Computed values

| Formula | Theory | Magnetic moment [μB per atom] | experiment |
|---|---|---|---|
| distorted inverse spinel LiCuVO4 | r2SCAN+U | 0.0 | saturation moment per atom = 0.1643 μB (single crystal, in a saturating field, along c, 1.3 K, pulsed-field magnetisation) |